Simulation summary

Crystal & Symmetry & Case & Theory & Remark & Magnetization M [μB/atom] & experimental value \\
\hline
Sr$_{2}$FeVO$_{6}$ & P4/mmm & - & PBE & - & 0.30 & - \\
TiVO$_{4}$ & Pnc2 & -3% [001] uniaxial strain & LDA & - & 0.17 & - \\
Sc$_{2}$MnFeO$_{6}$ & R3 & - & revPBE & not the ground state & 0.70 & - \\
CrBiO$_{4}$ & Cmcm & - & r2SCAN & - & 0.17 & - \\
PtCoNi$_{6}$ & P4/mmm & - & SCAN & - & 0.87 & - \\
Fe2Co4PbSi & R-3m & -0.5% biaxial strain in the (0001) plane & RPBE & - & 1.22 & - \\
Ni & I4/mmm & - & TPSS & - & 0.00 & Ni (fcc, Fm-3m): saturation moment per atom 0.606 μB (0 K) \\
CrAlO$_{2}$Cl$_{2}$ & Pmm2 & +3% [010] uniaxial strain & PBE & - & 0.50 & - \\
Sr$_{2}$IrNiO$_{6}$ & I4/m & at 12 GPa & optB88-vdW & - & 0.46 & - \\
TiV$_{2}$NbO$_{8}$ & Pmmm & at 10 GPa & AM05+U & - & 0.23 & - \\
Ti$_{3}$TaO$_{8}$ & P2/m & - & LDA & - & 0.04 & - \\
FePtNi & P3m1 & - & PBE & - & 1.26 & - \\
Ru$_{2}$FeSn & Fm$\bar{3}$m & -1.2% (001) biaxial strain & PBEsol & - & 1.02 & unstrained Ru2FeSn (Heusler, Fm-3m): saturation moment per atom 0.825 μB (77 K, in a field of 7 kOe) \\
MnP-type FeP & - & - & r2SCAN & not the ground state & 0.23 & - \\
BaFe2TiO6 & R3 & +2% uniaxial strain along [0001] & PBE & - & 0.00 & - \\
TiAu & Pm$\bar{3}$m & fixed TiZn cell & PW91 & doubtful & 0.37 & - \\
MnCoB$_{8}$ & P2/m & +3% (001) biaxial strain & vdW-DF-cx & - & 0.06 & - \\
ZrCoSb & F$\bar{4}$3m & fixed ZrCoBi cell & r2SCAN & - & 0.00 & - \\
Co$_{3}$Au$_{3}$Sn$_{2}$ & P$\bar{6}$m2 & (0001) plane strained biaxially by +3%, remaining dimensions unchanged & PW91 & - & 0.48 & - \\
ScVAs$_{3}$I$_{3}$ & Pm & - & PBE+D3(BJ) & - & 0.28 & - \\
SrMoN$_{2}$ & P4/nmm & at 20 GPa & LDA & - & 0.10 & - \\
Co$_{2}$CrFe$_{3}$O$_{8}$ & R$\bar{3}$m & +1.5% (0001) biaxial strain & PBE & - & 0.66 & unstrained CoFe1.5Cr0.5O4 (alloy, Fd-3m): saturation moment per atom 0.416 μB (5 K, SQUID hysteresis loop to 5 T) \\
antiperovskite Co$_{4}$N & - & fixed Mn$_{4}$N cell & PBEsol & - & 1.24 & - \\
K$_{2}$MnNiF$_{7}$ & Imma & - & r2SCAN & - & 0.18 & - \\